* Ca₃SeO₆ [R3̄]: r2SCAN crystal elongation from the Wulff construction 1.16, flatness of the minimum-surface-energy crystal shape 1, fraction of the Wulff shape covered by the predominant {hkl} family 43 %, Wulff-averaged surface energy 1.04 J/m2, formation energy E_f of 5 nm NPs -2.248 eV atom⁻¹, Wadell sphericity of the Wulff polyhedron 0.94
* CaIrSn [Pnma]: r2SCAN bulk elastic modulus 98 GPa
* K₂NiP₂ [Cmcm]: r2SCAN mean atomic volume 24 Å³ per atom; vs measured: volume = 24.76 Å³/atom (diffraction)
* stannite Cu2ZnGeS4 [I-42m]: HSE06 theoretical energy gap 1.7 eV; vs measured: band gap = 2.25 eV (stannite, 300 K, direct)
* Co₃Pd [P6₃/mmc], barium dissolved at low concentration: r2SCAN solution energy of Ba relative to its pure element 4.61 eV, barium solution energy E_sol at saturation 6.60 eV, ΔV_rel(Ba) 20.3 Å^3
* Cu2TcCl6 [R-3], scheme: MBD-FI, parts: layers: HSE06 without dispersion (on r2SCAN+rVV10's structures) exfoliation energy per unit area from dispersion-uncorrected HSE06 -2.5 meV Å⁻²
* Co₃Ru₄ [R3̄m], (101̄1) slab: r2SCAN electron work function 4.7 eV
* Na₂HPO₃·5H₂O [Pmn2₁]: r2SCAN mean atomic volume 9 Å³ per atom; vs measured: volume = 9.72 Å³/atom (diffraction)
* monoclinic silver carbonate: r2SCAN crystal elongation from the Wulff construction 1.39, flatness of the minimum-surface-energy crystal shape 2.47, fraction of the Wulff shape covered by the predominant {hkl} family 46 %, Wulff-averaged surface energy 0.355 J/m2, formation energy E_f of 5 nm NPs -0.806 eV atom⁻¹, Wadell sphericity of the Wulff polyhedron 0.75
* Zr₂CuSb₃ [P4̄m2]: r2SCAN theoretical energy gap 0.0 eV
* K₂Pb₂Ge₂O₇ [P3̄]: r2SCAN mean atomic volume 18 Å³ per atom
* Pt₁₅HgSi₂₄ [P3m1]: r2SCAN ΔEf -0.4 eV atom⁻¹
* ZrSnO4 [Cmmm], (100) surface: r2SCAN electron affinity (semilocal DFT) 4.88 eV, E_vac − E_VBM (semilocal DFT) 7.72 eV
* Hf₄ZrN₄ [I4/m], (0 0 1) slab: r2SCAN adsorption energy of intact H₂ (r²SCAN) -0.19 eV
* Cd₂ZnS₃ [Cc]: r2SCAN+rVV10 magnetization M 0.0 μB/atom
* Ag2AuBr6 [P-1]: r2SCAN magnetization M 0.0 μB/atom